Q: What does PET-OMat-S (machine-learned potential) give for low kalsilite (KAlSiO4) (-1% biaxial strain in the (0001) plane)?
A: The volume is 14.7 Å³/atom.
Experimentally, unstrained KAlSiO4 (P63) has a volume of 14.35 Å³/atom (diffraction).